Computed values

- trigonal CoPt (space group No. 164), biaxially strained by -0.5% in the (0001) plane: GGA-PBEsol atomic volume 13 Å³/atom; vs experiment: unstrained CoPt (P4/mmm): volume = 13.34 Å³/atom (diffraction)
- triclinic C6H12N2PdS4 (space group No. 2), biaxially strained by -2% in the (100) plane: r2SCAN+rVV10 atomic volume 11 Å³/atom
- tetragonal MnCd2 (space group No. 123): PET-OMat-S (machine-learned potential) (remark: not the ground state) atomic volume 22 Å³/atom
- orthorhombic MnFe3PtNi (space group No. 25): r²SCAN (remark: doubtful) atomic volume 13 Å³/atom
- rhombohedral PdCu2Sn4 (space group No. 166): PET-OMat-S (machine-learned potential) atomic volume 21 Å³/atom
- Pb2TaO4 (space group I4/mmm): MACE-MPA-0 (machine-learned potential) atomic volume 16 Å³/atom
- rhombohedral Li5HF4 (space group No. 166), biaxially strained by +3% in the (0001) plane: PET-MAD-S 1.6+D3(BJ) (machine-learned potential) atomic volume 8 Å³/atom
- monoclinic Ba2MnB2O6 (space group No. 12), ferromagnetic order: r²SCAN atomic volume 13 Å³/atom
- Mg3La4Ag (space group P4/mmm): r²SCAN atomic volume 30 Å³/atom
- ZnFe2O4 (space group Imma): r²SCAN atomic volume 11 Å³/atom; vs experiment: ZnFe2O4 (Fd-3m): volume = 10.74 Å³/atom (diffraction)
- Cd2Hg2ZnSe5 (space group I-4m2): PET-MAD-S 1.6 (machine-learned potential) atomic volume 28 Å³/atom
- SrSnO3 (space group Imma), +3.6% uniaxial strain along [010]: MACE-MPA-0 (machine-learned potential) atomic volume 14 Å³/atom; vs experiment: unstrained SrSnO3 (Pnma): volume = 13.07 Å³/atom (diffraction)
- tetragonal Al2CS (space group No. 122): DFT-LDA atomic volume 15 Å³/atom
- rhombohedral In5N2P2Sb (space group No. 160): SevenNet-l3i5+D3(BJ) (machine-learned potential) atomic volume 22 Å³/atom
- Cu2ZnSiS4 (space group Pc): GGA-PBEsol atomic volume 18 Å³/atom; vs experiment: Cu2ZnSiS4 (Pmn21): volume = 18.26 Å³/atom (296 K, diffraction)
- rhombohedral In2Cu3 (space group No. 166): HSE atomic volume 17 Å³/atom
- trigonal CaCdZn2O4 (space group No. 156): DFT-LDA atomic volume 14 Å³/atom
- K2CeAg2S4 (space group C2/m), -1.5% uniaxial strain along [001]: PET-OMat-S+D3(BJ) (machine-learned potential) atomic volume 23 Å³/atom
- Sc3TeS2 (space group P-3m1), -1.5% biaxial strain in the (0001) plane: r2SCAN+D3(BJ) atomic volume 22 Å³/atom
- tetragonal Ti12Cu3Ni (space group No. 139), -1% [110] uniaxial strain: HSE atomic volume 16 Å³/atom
- rhombohedral manganese germanium nitride (space group No. 166): GGA-PBEsol (remark: not the ground state) atomic volume 10 Å³/atom
- bcc tantalum: HSE atomic volume 18 Å³/atom; vs experiment: volume = 18.01 Å³/atom (diffraction)
- cubic NaVN2 (space group No. 227): DFT-LDA atomic volume 16 Å³/atom
- hexagonal rubidium hexafluoromanganate(IV) (space group No. 186), spin-paired calculation: r²SCAN atomic volume 16 Å³/atom; vs experiment: Rb2MnF6 (P63mc): volume = 15.67 Å³/atom (diffraction)
- CaRuC (space group P4/nmm), at 1.5 GPa: GGA-PBEsol atomic volume 18 Å³/atom
- orthorhombic Ca8BiSbTe4Br2 (space group No. 21): HSE atomic volume 32 Å³/atom
- monoclinic SrMgO4 (space group No. 5), biaxially strained by +1% in the (100) plane: r²SCAN atomic volume 12 Å³/atom
- orthorhombic Ru4IrCu3Al8 (space group No. 38): GGA-PBEsol atomic volume 13 Å³/atom
- Cs4Pb4I3Cl9 (space group Pm), +2% biaxial strain in the (100) plane: PET-OMat-S (machine-learned potential) atomic volume 40 Å³/atom
- trigonal Sn7Ge7Si2 (space group No. 156): r²SCAN atomic volume 28 Å³/atom
- tetragonal Pt6GaGe (space group No. 121), biaxially strained by +0.8% in the (001) plane: r²SCAN atomic volume 15 Å³/atom
- monoclinic ZnPdAg3 (space group No. 8): PET-MAD-S 1.6 (machine-learned potential) atomic volume 16 Å³/atom